Task: estimate the r²SCAN+D3(BJ) result for HfPtS3Te (space group P3m1).
Answer: ρ 7.239 g/cc, average nearest-neighbor distance ⟨d_NN⟩ 2.530 angstrom, cell length a 3.697 angstrom, c lattice constant 11.58 angstrom and average distance from the Hf site to its 6 nearest neighbors 2.556 angstrom

Task: estimate the r2SCAN result for the titanium nitride Ti3N2 (space group R3m).
Answer: ρ 5.062 g/cc, average nearest-neighbor distance ⟨d_NN⟩ 2.065 angstrom, cell length a 2.990 angstrom, c lattice constant 21.82 angstrom and average first-shell bond length around the Ti site 2.105 angstrom

Task: estimate the PBEsol result for the niobium gallium fluoride NbGaF6 (space group P312) ((0001) plane strained biaxially by -0.8%).
Answer: ρ 3.109 g/cc, average nearest-neighbor distance ⟨d_NN⟩ 1.991 angstrom, distance from fluorine to the closest atom in its first coordination shell 1.906 angstrom, maximum first-shell bond length around fluorine 1.906 angstrom and lattice strain Δd/d_0 of the (0001) planes 0.787 %

Q: What does r2SCAN give for intermetallic Mg3Pt6Co2Ni (space group C2/m)?
A: The ρ is 13.74 g/cc, the average nearest-neighbor distance ⟨d_NN⟩ is 2.651 angstrom, the cell length a is 8.072 angstrom, the unit cell dimension b is 7.224 angstrom, the c lattice constant is 6.217 angstrom and the cell angle beta (conventional cell) is 108.8 °.

Q: What does r2SCAN give for intermetallic Ta2CrRh9 (space group P-3m1)?
A: The ρ is 13.07 g/cc, the average nearest-neighbor distance ⟨d_NN⟩ is 2.706 angstrom, the cell length a is 5.433 angstrom, the c lattice constant is 6.658 angstrom and the average distance from the Cr site to its 12 nearest neighbors is 2.712 angstrom.

Task: estimate the r2SCAN result for the strontium platinum oxide SrPt4O8 (space group R-3m).
Answer: ρ 8.158 g/cc, average nearest-neighbor distance ⟨d_NN⟩ 2.098 angstrom, cell length a 6.377 angstrom, c lattice constant 17.27 angstrom and average distance from the Pt site to its 6 nearest neighbors 2.082 angstrom

Task: estimate the HSE06 result for Cu2MgSiSeSTe2 (space group Cm).
Answer: ρ 4.718 g/cc, average nearest-neighbor distance ⟨d_NN⟩ 2.355 angstrom, cell length a 8.236 angstrom, unit cell dimension b 8.345 angstrom, c lattice constant 6.916 angstrom and cell angle beta (conventional cell) 126.1 °

Task: estimate the r2SCAN result for intermetallic WMoIrCu (space group Pmmm).
Answer: ρ 15.58 g/cc, average nearest-neighbor distance ⟨d_NN⟩ 2.682 angstrom, cell length a 3.733 angstrom, unit cell dimension b 3.853 angstrom, c lattice constant 3.969 angstrom and average distance from the Cu site to its 12 nearest neighbors 2.724 angstrom

Task: estimate the HSE06 result for BeCuAuSiSe4 (space group I-4).
Answer: ρ 6.051 g/cc, average nearest-neighbor distance ⟨d_NN⟩ 2.342 angstrom, cell length a 5.346 angstrom, c lattice constant 11.78 angstrom, mean interatomic distance between copper and its 4 nearest neighbouring atoms 2.437 angstrom and mean interatomic distance between gold and its 4 nearest neighbouring atoms 2.573 angstrom

Task: estimate the r2SCAN result for intermetallic RuRh4Ti5 (space group P4/mmm).
Answer: ρ 8.512 g/cc, average nearest-neighbor distance ⟨d_NN⟩ 2.667 angstrom, cell length a 3.130 angstrom, c lattice constant 14.98 angstrom and average first-shell bond length around the Ti site 2.768 angstrom

Q: What does PBEsol give for SrCaNBr (space group P2/m)?
A: The ρ is 4.171 g/cc, the average nearest-neighbor distance ⟨d_NN⟩ is 2.657 angstrom, the cell length a is 6.549 angstrom, the unit cell dimension b is 3.787 angstrom, the c lattice constant is 7.445 angstrom and the cell angle beta (conventional cell) is 107.1 °.

Task: estimate the r2SCAN result for the sodium strontium iridium hydride NaSrIrH6 (space group P3m1).
Answer: ρ 5.043 g/cc, average nearest-neighbor distance ⟨d_NN⟩ 1.847 angstrom, cell length a 5.036 angstrom, c lattice constant 4.631 angstrom and average distance from the Sr site to its 15 nearest neighbors 2.782 angstrom

Task: estimate the r2SCAN result for intermetallic Hf6NiPt (space group Pm-3).
Answer: ρ 14.36 g/cc, average nearest-neighbor distance ⟨d_NN⟩ 2.743 angstrom, cell length a 5.350 angstrom and average distance from the Hf site to its 14 nearest neighbors 3.109 angstrom

Q: What does r2SCAN give for Hf2SiN4 (space group P-3m1)?
A: The ρ is 7.815 g/cc, the average nearest-neighbor distance ⟨d_NN⟩ is 1.878 angstrom, the cell length a is 3.523 angstrom, the c lattice constant is 8.720 angstrom and the average distance from the Si site to its 2 nearest neighbors is 1.597 angstrom.

Task: estimate the r2SCAN result for intermetallic ZrAu4Zn3 (space group P4/mmm).
Answer: ρ 13.26 g/cc, average nearest-neighbor distance ⟨d_NN⟩ 2.769 angstrom, cell length a 4.427 angstrom, c lattice constant 6.870 angstrom and average distance from the Zr site to its 8 nearest neighbors 2.872 angstrom

Q: What does r2SCAN give for the strontium nickel phosphide Sr2NiP (space group Amm2)?
A: The ρ is 4.332 g/cc, the average nearest-neighbor distance ⟨d_NN⟩ is 2.634 angstrom, the cell length a is 4.199 angstrom, the unit cell dimension b is 4.525 angstrom, the c lattice constant is 10.69 angstrom and the average distance from the Sr site to its 13 nearest neighbors is 3.481 angstrom.

Q: What does r2SCAN give for intermetallic ScNbSn (space group P4/nmm)?
A: The ρ is 6.559 g/cc, the average nearest-neighbor distance ⟨d_NN⟩ is 2.927 angstrom, the cell length a is 4.099 angstrom, the c lattice constant is 7.733 angstrom and the average distance from the Sn site to its 9 nearest neighbors is 2.947 angstrom.

Task: estimate the PBEsol result for intermetallic Hf2IrPd (space group I4/mmm).
Answer: ρ 15.67 g/cc, average nearest-neighbor distance ⟨d_NN⟩ 2.826 angstrom, cell length a 4.622 angstrom, c lattice constant 6.504 angstrom and average distance from the Ir site to its 8 nearest neighbors 2.826 angstrom

Task: estimate the r2SCAN result for intermetallic CuAgIn (space group Cc).
Answer: ρ 9.211 g/cc, average nearest-neighbor distance ⟨d_NN⟩ 2.659 angstrom, cell length a 8.757 angstrom, unit cell dimension b 5.628 angstrom, c lattice constant 5.135 angstrom and cell angle beta (conventional cell) 125.4 °

Q: What does r2SCAN give for the strontium zirconium titanium oxide Sr2ZrTiO6 (space group Pm)?
A: The ρ is 3.893 g/cc, the average nearest-neighbor distance ⟨d_NN⟩ is 2.006 angstrom, the cell length a is 5.905 angstrom, the unit cell dimension b is 3.880 angstrom, the c lattice constant is 8.188 angstrom and the cell angle beta (conventional cell) is 111.1 °.

Q: What does r2SCAN give for zinc-blende AlP (space group F-43m)?
A: The ρ is 2.341 g/cc, the average nearest-neighbor distance ⟨d_NN⟩ is 2.372 angstrom, the cell length a is 5.479 angstrom and the mean interatomic distance between aluminum and its 4 nearest neighbouring atoms is 2.372 angstrom.
When it is measured, the density is 2.4 g/cm³ (cubic, 300 K) and a = 5.463 Å.

Task: estimate the PBEsol result for the iron copper boride FeCuB2 (space group Imm2).
Answer: ρ 6.587 g/cc, average nearest-neighbor distance ⟨d_NN⟩ 1.872 angstrom, cell length a 2.859 angstrom, unit cell dimension b 4.679 angstrom, c lattice constant 5.314 angstrom and average distance from the Cu site to its 6 nearest neighbors 2.084 angstrom

Q: What does PBEsol give for intermetallic Sc3Au2Zn (space group P4/mmm)?
A: The ρ is 8.852 g/cc, the average nearest-neighbor distance ⟨d_NN⟩ is 2.882 angstrom, the cell length a is 3.363 angstrom, the c lattice constant is 9.853 angstrom and the average distance from the Au site to its 8 nearest neighbors is 2.900 angstrom.

Q: What does PBEsol give for intermetallic Ag3Au3Zn4 (space group C2/m)?
A: The ρ is 12.56 g/cc, the average nearest-neighbor distance ⟨d_NN⟩ is 2.684 angstrom, the cell length a is 4.594 angstrom, the unit cell dimension b is 14.96 angstrom, the c lattice constant is 4.578 angstrom and the cell angle beta (conventional cell) is 98.66 °.

Q: What does PBEsol give for CPb3 (space group P3m1)?
A: The ρ is 10.08 g/cc, the average nearest-neighbor distance ⟨d_NN⟩ is 2.517 angstrom, the cell length a is 3.622 angstrom, the c lattice constant is 27.56 angstrom and the average first-shell bond length around the Pb site is 2.799 angstrom.

Task: estimate the r2SCAN result for the vanadium niobium nitride VNb5N6 (space group P-62m).
Answer: ρ 8.033 g/cc, average nearest-neighbor distance ⟨d_NN⟩ 2.169 angstrom, cell length a 5.093 angstrom, c lattice constant 5.516 angstrom and average distance from the V site to its 6 nearest neighbors 2.154 angstrom

Task: estimate the PBEsol result for the actinium lutetium oxide AcLuO3 (space group Cm) (remark: doubtful: the cell's symmetry or starting geometry may have kept it from a lower structure).
Answer: ρ 9.801 g/cc, average nearest-neighbor distance ⟨d_NN⟩ 2.285 angstrom, mean interatomic distance between actinium and its 7 nearest neighbouring atoms 2.540 angstrom and mean interatomic distance between lutetium and its 7 nearest neighbouring atoms 2.425 angstrom

Q: What does HSE06 give for Li4NI (space group R-3m)?
A: The ρ is 3.032 g/cc, the average nearest-neighbor distance ⟨d_NN⟩ is 2.151 angstrom, the cell length a is 3.839 angstrom, the c lattice constant is 21.71 angstrom and the average distance from the I site to its 6 nearest neighbors is 2.815 angstrom.

Q: What does PBEsol give for the hafnium aluminum silicide HfAl2Si (space group I4/mmm)?
A: The ρ is 6.721 g/cc, the average nearest-neighbor distance ⟨d_NN⟩ is 2.691 angstrom, the cell length a is 3.806 angstrom, the c lattice constant is 8.887 angstrom and the average distance from the Hf site to its 12 nearest neighbors is 2.847 angstrom.

Task: estimate the r2SCAN result for Cd5S2Se2Te (space group R3m).
Answer: ρ 6.627 g/cc, average nearest-neighbor distance ⟨d_NN⟩ 2.805 angstrom, cell length a 3.999 angstrom and average first-shell bond length around the Cd site 2.820 angstrom

Q: What does r2SCAN give for intermetallic Ti6IrBi (space group Pm-3) ((001) plane strained biaxially by +0.5%)?
A: The ρ is 8.396 g/cc, the average nearest-neighbor distance ⟨d_NN⟩ is 2.523 angstrom, the distance from titanium to the closest atom in its first coordination shell is 2.395 angstrom, the maximum first-shell bond length around titanium is 2.420 angstrom and the lattice strain Δd/d_0 of the (001) planes is -0.379 %.

Task: estimate the r2SCAN result for Ba2ScO3F (space group P4/nmm).
Answer: ρ 5.479 g/cc, average nearest-neighbor distance ⟨d_NN⟩ 2.289 angstrom, cell length a 4.137 angstrom, c lattice constant 13.69 angstrom and average distance from the Sc site to its 5 nearest neighbors 2.071 angstrom